Simulation summary

Q: What does DFT (PBEsol) give for double perovskite Sr2CrTaO6 (spins ferromagnetic)?
A: The volume is 12.1 Å³/atom.

Q: What does r²SCAN+rVV10 give for TiIr (Pm-3m, cubic) (at 4 GPa)?
A: The volume is 14.7 Å³/atom.
When TiIr (P4/mmm) at ambient pressure is measured, the volume is 15.21 Å³/atom (diffraction).

Q: What does r²SCAN+rVV10 give for CrTa4ZrB6 (P2/m, monoclinic)?
A: The volume is 11.8 Å³/atom.

Task: estimate the BEEF-vdW result for Y2Ni4AlSi3 (P-4m2, tetragonal) (-1.6% biaxial strain in the (001) plane).
Answer: volume 15.1 Å³/atom

Q: What does DFT (PBEsol) give for CaMgTi2O6 (Pmn2_1, orthorhombic)?
A: The volume is 10.4 Å³/atom.

Task: estimate the r²SCAN+D3(BJ) result for C6H12N2S4 (P-1, triclinic).
Answer: volume 10.5 Å³/atom

Q: What does rMS-RPBEl give for Mg2LaTaO6 (R-3) (at 10 GPa)?
A: The volume is 12.4 Å³/atom.

Q: What does HSEsol give for Sr2Cu2O5 (Pbam, orthorhombic)?
A: The volume is 11.9 Å³/atom.

Task: estimate the rev-vdW-DF2 result for TlSeS (P21/c) (at 3 GPa).
Answer: volume 25.0 Å³/atom

Q: What does DFT (PBEsol) give for HgCd3Te4 (R3m)?
A: The volume is 34.3 Å³/atom.

Task: estimate the hybrid DFT (HSE06) result for GaAl3N3Sb (Cm, monoclinic).
Answer: volume 15.8 Å³/atom

Q: What does MACE-MPA-0 (machine-learned potential) give for Co2RuNiCu3 (Fmm2, orthorhombic) (I4mm order with 0% unlike pairs)?
A: The volume is 11.9 Å³/atom.